We ran DFT-r2SCAN on monoclinic Cs3F4Li (C2/m) and found that its volume is 22 Å³/atom.

We ran r2SCAN+U+rVV10 on CsLaNiBr6 (P312) and found that its volume is 39 Å³/atom.

When InUBr6 (C2/m) is calculated with r2SCAN+rVV10, the volume is 36 Å³/atom.

When PdTe2 (C2/m) is calculated with r2SCAN+rVV10, the volume is 25 Å³/atom. When PdTe2 (P-3m1) is measured, the volume is 23.90 Å³/atom (113 K, diffraction).

When monoclinic Ag2Au4Ga (C2/m) is calculated with DFT-r2SCAN, the volume is 18 Å³/atom.

We ran r2SCAN+rVV10 on C6H6N4O3Pb (P-1) and found that its volume is 10 Å³/atom. In experiments on C6H6N4O3Pb (P-1), the volume is 10.57 Å³/atom (150 K, diffraction).

When orthorhombic BiMg6Rh5 (Immm) is calculated with DFT-r2SCAN, the volume is 16 Å³/atom.

We ran r2SCAN+rVV10 on rhombohedral AtBr2K (R-3m) and found that its volume is 46 Å³/atom.

We ran DFT-r2SCAN on orthorhombic CoLaY2 (Cmcm) and found that its volume is 28 Å³/atom.

We ran r2SCAN+U+rVV10 on monoclinic Cl6Ra2V (P21/c) and found that its volume is 26 Å³/atom.

When tetragonal Cd3Sr5 (I4/mcm) is calculated with DFT-r2SCAN, the volume is 39 Å³/atom. Experimentally, it has a volume of 39.42 Å³/atom (diffraction).

We ran r2SCAN+U on CaCr2(P2O7)2 (P1) and found that its volume is 12 Å³/atom.

We ran DFT-r2SCAN on rhombohedral Cu2GaPdSc4 (R-3m) and found that its volume is 18 Å³/atom.

We ran DFT-r2SCAN on monoclinic Au6CuSnSr2 (C2/m) and found that its volume is 24 Å³/atom.

When monoclinic C3HF6KO4S2 (C2/c) is calculated with r2SCAN+rVV10, the volume is 13 Å³/atom. When C3HF6KO4S2 (C2/c) is measured, the volume is 14.00 Å³/atom (294 K, diffraction).

When tetragonal HfTi2V (P4/mmm) is calculated with DFT-r2SCAN, the volume is 18 Å³/atom.

We ran DFT-r2SCAN on hexagonal Be3CsF9Zn (P-6c2) and found that its volume is 14 Å³/atom.

We ran DFT-r2SCAN on Y3Ag4Zn2 (C2/m) and found that its volume is 21 Å³/atom.

We ran r2SCAN+U on CsAg2CeCl6 (R-3) and found that its volume is 35 Å³/atom.

We ran r2SCAN+rVV10 on orthorhombic AuGa4S7 (Pmn21) and found that its volume is 24 Å³/atom.

When CrMn2Fe6 (C2/m) is calculated with DFT-r2SCAN, the volume is 12 Å³/atom.

When trigonal Br3H2IY2 (P3m1) is calculated with r2SCAN+rVV10, the volume is 23 Å³/atom.

When orthorhombic CuNiO4Pt (Imma) is calculated with r2SCAN+U, the volume is 11 Å³/atom.

When tetragonal RhTa (P4/mmm) is calculated with DFT-r2SCAN, the volume is 16 Å³/atom.

When Ce2AtBr5 (Pm) is calculated with r2SCAN+U, the volume is 35 Å³/atom.

When Na5Ti2S6 (C2/c) is calculated with DFT-r2SCAN, the volume is 24 Å³/atom.

When tetragonal Fe2Hf3Rh (P4/mmm) is calculated with DFT-r2SCAN, the volume is 16 Å³/atom.

When CsCoSbCl6 (P312) is calculated with r2SCAN+U+rVV10, the volume is 33 Å³/atom.

When hexagonal AuN2Ti3 (P63/mmc) is calculated with DFT-r2SCAN, the volume is 12 Å³/atom.

When monoclinic Cu3(PO4)2·H2O (C2/c) is calculated with r2SCAN+U, the volume is 10 Å³/atom. Measurements on it find a volume of 10.33 Å³/atom (diffraction).

We ran r2SCAN+rVV10 on rhombohedral BrClFNp (R3m) and found that its volume is 25 Å³/atom.

We ran r2SCAN+rVV10 on trigonal Al2Cl8GaIn (P-3m1) and found that its volume is 34 Å³/atom.